Calculations on Fe<sub>2</sub>OSe (space group R-3m) (constrained to the Cd<sub>2</sub>OSe lattice) with revPBE yield a calculated electronic band gap of 0.00 eV.

With GGA-PBEsol, we obtain for Hf<sub>2</sub>TiGeO<sub>8</sub> (space group P2) (uniaxial [001] strain of -1.5%) (remark: doubtful) an effective mass of electrons of 1.11 m_0.

Calculations on In<sub>2</sub>SeS (space group P-6m2) with PBE+D3(BJ) yield an effective mass of electrons of 0.10 m_0.

Calculations on Li7Sn2 (space group Cmmm) (+1% uniaxial strain along [010]) with rev-vdW-DF2 yield a DOS near E<sub>F</sub> (about ±0.4 eV) of 0.177 states/eV per atom, an E(ε) − E(0) of 0.297 meV atom⁻¹ and a σ (uniaxial, tension positive) of 0.564 GPa.

With GGA-PBE, we obtain for LaTaO4 (space group Cmc21) (remark: doubtful) an effective mass of electrons of 2.04 m_0.

With PET-OMat-S (machine-learned potential), we obtain for delafossite copper indium oxide (-1% equibiaxial strain in (0001)) an E(ε) − E(0) of 1.569 meV atom⁻¹ and a ⟨σ<sub>∥</sub>⟩ (tension positive) of -1.793 GPa.

With r²SCAN, we obtain for Sc3InN4 (space group Pm-3m) an enthalpy of formation of -1.58 eV atom⁻¹.

In experiments on unstrained TiO2 (P42/mnm), the volume is 10.38 Å³/atom (diffraction). Calculations on rutile titania (space group P4<sub>2</sub>/mnm) (+1.2% equibiaxial strain in (110)) with GFN1-xTB (tight binding) yield an atomic volume of 9.4 Å^3/atom.

Calculations on LiF<sub>2</sub>H (space group R-3m) (+1% equibiaxial strain in (0001)) with PBE0@PBE yield a calculated electronic band gap of 11.02 eV.

With SevenNet-l3i5 (machine-learned potential), we obtain for CsLuTi<sub>2</sub>O<sub>6</sub> (space group Amm2) (under 4.5 GPa pressure) an atomic volume of 12.5 Å^3/atom.

With PBE+rVV10L, we obtain for In<sub>3</sub>GaAs<sub>4</sub> (space group P3m1) (remark: doubtful: it includes the strain energy of another functional's geometry) an enthalpy of formation of -0.19 eV atom⁻¹.

With r²SCAN, we obtain for Ti<sub>3</sub>Ta<sub>3</sub>Ru<sub>4</sub>Cu<sub>2</sub> (space group P-3m1) an a-axis length of 4.376 Å, a c-axis length of 10.80 Å, a theoretical density of 11.29 g/cm^3, an average nearest-neighbor distance of 2.665 Å, a shortest Ti–neighbor distance in the first coordination shell of 2.651 Å and a maximum first-shell Ti–neighbour separation r<sub>max</sub> of 3.133 Å.